Within MACE-MPA-0 (machine-learned potential), In2Al4P3Sb3 [P3m1] (-1% (11-20) biaxial strain) (remark: without LO-TO splitting) is found to have an ω_max(Γ) of 417 cm⁻¹.

Within DFT (PBEsol), KNa2Hg3SbP [R3m] (in the KNa2Au3SbP lattice) (remark: without LO-TO splitting) is found to have an ω_max(Γ) of 257 cm⁻¹.

Within HISS, MoRuNiAl [F-43m] (in the TiRuNiAl lattice) (remark: doubtful; without LO-TO splitting) is found to have an ω_max(Γ) of 340 cm⁻¹.

Within DFT (r2SCAN), Zr2CdN [Cmcm] (remark: without LO-TO splitting) is found to have an ω_max(Γ) of 519 cm⁻¹.

MoSeTe [P-3m1] was studied in BEEF-vdW (remark: without LO-TO splitting), where its ω_max(Γ) equals 279 cm⁻¹.

Within DFT (r2SCAN), AgSnGaF6 [P312] (-3% biaxial strain in the (11-20) plane, other dimensions held) (remark: without LO-TO splitting) is found to have an ω_max(Γ) of 537 cm⁻¹.

Within DFT (PBEsol), orthorhombic barium silicide (remark: without LO-TO splitting) is found to have an ω_max(Γ) of 486 cm⁻¹. In experiments on BaSi2 (orthorhombic, Pnma), the highest zone-centre phonon is 486 cm⁻¹ (film, Raman microscopy).

Within DFT (PBEsol), Na3BrF2 [P-3m1] (remark: without LO-TO splitting) is found to have an ω_max(Γ) of 303 cm⁻¹.

Within DFT (r2SCAN), BeInAlSe4 [I-4] (remark: without LO-TO splitting) is found to have an ω_max(Γ) of 487 cm⁻¹.

Within DFT (r2SCAN), Cu3Sn4 [C2/m] (remark: without LO-TO splitting) is found to have an ω_max(Γ) of 184 cm⁻¹.

Within DFT (r2SCAN), ordered BiTe0.5S0.5 [R3m] (remark: without LO-TO splitting) is found to have an ω_max(Γ) of 137 cm⁻¹.

Within DFT (r2SCAN), InPO2 [R-3m] (remark: without LO-TO splitting) is found to have an ω_max(Γ) of 512 cm⁻¹.

Within PET-OMat-S (machine-learned potential), InBSb2 [P-4m2] (+1% strain applied along the [100] axis) (remark: without LO-TO splitting) is found to have an ω_max(Γ) of 480 cm⁻¹.

Within DFT (PBEsol), strontium nitride fluoride (Sr2NF) [R-3m] (remark: without LO-TO splitting) is found to have an ω_max(Γ) of 426 cm⁻¹.

KBiSTe [R3m] was studied in hybrid DFT (HSE06) (remark: without LO-TO splitting), where its ω_max(Γ) equals 208 cm⁻¹.

CaHfIrAl [F-43m] was studied in BEEF-vdW (remark: without LO-TO splitting), where its ω_max(Γ) equals 305 cm⁻¹.